Computed values

DFT (PBEsol) gives HfO2 (Pca21) (+0.5% uniaxial strain along [100]) a V/N of 11.0 Å³/atom. In experiments on unstrained HfO2 (P21/c), the volume is 11.53 Å³/atom (diffraction).
WC gives Mo₂P₃ (P6̄m2, hexagonal) (biaxially strained by +1.5% in the (0001) plane) an electronic DOS in a window of about ±0.2 eV centered on the Fermi energy of 0.211 states/eV per atom.